First-principles data

## TiCdNa2O4(100) surface (I-4, No. 82), 7.6 Å film
LDA results
calculated band gap: 2.00 eV

## In2CuSb2(001) surface (P2_1/c, No. 14), 5.6 Å film
rev-vdW-DF2 results
remark: doubtful: it includes the strain energy of another functional's geometry
surface energy: 0.46 J m-2

## V-phase AlSc2Si2(100) surface, 19.6 Å film
BLYP results
remark: doubtful: it includes the strain energy of another functional's geometry
surface energy: 1.07 J m-2

## TaNbMoMn (P4mm)
r2SCAN+rVV10 results
DOS within ~0.2 eV of EF: 0.685 states/eV per atom
average vF: 4.659 10⁵ m/s

## Mg2Cd3Se3Te2 (R3m), (11-20) surface, 6.6 Å film
HSE06 results
ionization potential: 6.06 eV

## CuCsO (I4/mmm, No. 139)
PBEsol results
elastic tensor component C44: 4.48 GPa
VRH Poisson's ratio: 0.350
polycrystalline longitudinal elastic wave velocity vl: 2.811 km/s
polycrystalline shear wave velocity: 1.352 km/s
elastic Debye temperature θD: 157.6 K

## Al2Ta4CN (P-3m1, No. 164), O_{N} defect, 1 in 4
MACE-MPA-0 (machine-learned potential) results
substitution energy E_sub: -0.74 eV

## BiInRb2Cl6 (R3, No. 146)
PBEsol results
formation energy: -1.41 eV per atom

## BiAgSr(001) surface (P4/nmm, No. 129), 15.0 Å film
TASK results
electron affinity χ: 1.44 eV

## RhPt3 (I4/mmm)
PBEsol results
DOS within ~0.4 eV of EF: 1.576 states/eV per atom

## ordered PbS0.75Se0.25 (Pmmm, No. 47), As_{Se} defect, 1 in 4
r2SCAN+rVV10 results
remark: doubtful: it includes the strain energy of another functional's geometry
substitution energy E_sub: 1.75 eV

## Co3NiSi2 (Pmn21)
r2SCAN results
DOS within ~0.4 eV of EF: 0.467 states/eV per atom
spin polarization around the Fermi energy: -22.09 %
maximum local spin moment: 1.090 μB

## AlGa3Ca(100) surface (I4mm, No. 107), 8.6 Å film
LDA+SOC results
remark: doubtful
DOS within ~0.2 eV of EF: 0.392 states/eV per atom

## La2Be2O5 (C2/c, No. 15), P_{O} defect (site 3 of 4), 1 in 20
r2SCAN results
total magnetic moment per cell: 1 μB
maximum local spin moment: 0.347 μB

## 2H-silicon carbide
r2SCAN results
calculated widest band gap in the vicinity of the Fermi level: 2.657 eV
calculated energy separation between the highest filled and lowest empty states: 2.657 eV
experiment: band gap = 3.2 eV (2H)

## ZrSe2 (P-6m2), sheet, 5 layers
rev-vdW-DF2 results
work function φ: 5.77 eV
experiment: ZrSe2 (P-3m1): work function = 5.22 eV (single crystal, (001) face, photoemission)